Computed values

Q: What does PBEsol give for the Al2GaP2As (11-20) surface (P3m1, #156) (t_film = 7.9 Å)?
A: The calculated direct band gap is 1.418 eV.

Q: What does PBE give for a sheet of NbWTe3S (remark: doubtful: it includes the strain energy of another functional's geometry)?
A: The E_mix (reference: NbWS4 and NbWTe4 sheets of the same type) is 27.26 meV atom⁻¹.

Q: What does PBE give for the indium monotelluride (10-10) surface (P63/mmc, #194) (t_film = 7.5 Å)?
A: The ⟨d_NN⟩ is 3.068 Å, the vertical distance between the film's topmost and bottommost nuclei is 5.958 Å and the separation of the closest pair of atoms is 3.054 Å.

Task: estimate the PBE result for the In3PAsSb (100) surface (Imm2, #44) (t_film = 4.4 Å).
Answer: ⟨d_NN⟩ 2.609 Å, vertical distance between the film's topmost and bottommost nuclei 4.408 Å and separation of the closest pair of atoms 2.507 Å

Task: estimate the LDA result for the neutral V_Au defect (10-fold site) in Sc3Au3Ga8 (C2/m, #12) (simulation box of 28 atoms).
Answer: density of states N(E) averaged over approximately E_F ± 0.4 eV 0.420 states/eV per atom

Q: What does HSE06@PBE give for the (010) surface of HfZrO4 (Pc) (10.1 Å film)?
A: The E_vac − E_CBM is 3.00 eV.

Task: estimate the PBE result for Mo substituting for Nb in Li2NbAsO6 (R3) (1 in 4).
Answer: maximum local spin moment 0.596 μ_B

Task: estimate the MACE-MPA-0 (machine-learned potential) result for MnCoPt3Ni3 (P4mm, #99).
Answer: G_VRH 89.92 GPa, Hill-averaged Young's modulus 235.6 GPa, C11 291.6 GPa, C12 169.5 GPa, C13 166.2 GPa and C33 276.6 GPa

Q: What does LDA give for a sheet of manganese phosphorus triselenide (C2/m, #12) (layer number N = 1)?
A: The net magnetic moment μ is 0.94 μB/atom.

Q: What does rSCAN give for Ta5Nb (P2/m, #10)?
A: The density of states N(E) averaged over approximately E_F ± 0.4 eV is 1.241 states/eV per atom.

Q: What does PBEsol give for the ordered Ba0.5Sr0.5Ti0.5Hf0.5O3 (100) surface (I-4, #82) (t_film = 5.7 Å)?
A: The VBM depth below vacuum is 4.92 eV.

Task: estimate the PBE result for the cubic strontium fluoride (111) surface (t_film = 16.9 Å).
Answer: E_vac − E_CBM 1.35 eV

Q: What does LDA give for ordered In2Sn0.5Ge0.5SiO7 (Cm, #8)?
A: The E_f is -2.17 eV per atom.

Q: What does WC give for the Ni_Co defect (next to 6 Co, 1 Ge and 6 Si) in ordered CoGe0.25Si0.75 (R3, #146) (25% Ni-doped)?
A: The calculated energy gap between occupied and unoccupied states is 0.000 eV.

Q: What does PET-OMAD-S+D3(BJ) (machine-learned potential) give for 3R-MoSSe (R3m)?
A: The V/N is 17.3 A^3/atom.

Task: estimate the MACE-MPA-0 (machine-learned potential) result for Ca2MgNi3H9 (P-3m1).
Answer: G_VRH 50.93 GPa, Hill-averaged Young's modulus 129.5 GPa, frequency of the highest optical mode at Γ in the computed cell 1355 cm-1, mixing energy relative to CaNiH3 and MgNiH3 in the R-3m structure 3.552 meV atom⁻¹, polycrystalline Poisson's ratio ν (Hill average) 0.271 and speed of sound (longitudinal, polycrystalline) 6.525 km/s

Task: estimate the r2SCAN result for the CdBe4S3Se2 (11-20) surface (R3m, #160) (t_film = 5.4 Å).
Answer: surface energy γ 0.44 J/m²

Task: estimate the GLLB-SC result for SnGeSi4 (C2221).
Answer: hole effective mass (harmonic mean over directions) 0.178 m_0

Q: What does rev-vdW-DF2 give for Ta2W4C5N (Cm, #8)?
A: The E_f is -0.35 eV per atom.

Task: estimate the PBE result for SnPb5Ge6Si8 (Pm).
Answer: mean separation ⟨d⟩ between tin and its 4 closest neighbors 2.618 Å and mean separation ⟨d⟩ between lead and its 4 closest neighbors 2.685 Å

Q: What does r2SCAN give for Mg3SeTe2 (C2/m, #12)?
A: The E_f is -1.11 eV per atom.

Task: estimate the PBE result for a (110) film of GaCo (about 12 Å thick, with Hf for the outermost Ga).
Answer: net magnetic moment μ 0.01 μB/atom

Q: What does PBEsol give for the InGa2P2Sb (11-20) surface (P3m1, #156) (t_film = 8.1 Å)?
A: The surface energy γ is 0.41 J/m².

Experiment gives SnS2 (2H polytype, hexagonal layered, P-3m1) an ionisation energy of 6.44 eV (single crystal, (001) face, 300 K, XPS valence band and secondary electron cut-off).
Task: estimate the PBEsol result for the tin disulfide (001) surface (Fd-3m, #227) (t_film = 5.2 Å).
Answer: VBM depth below vacuum 5.91 eV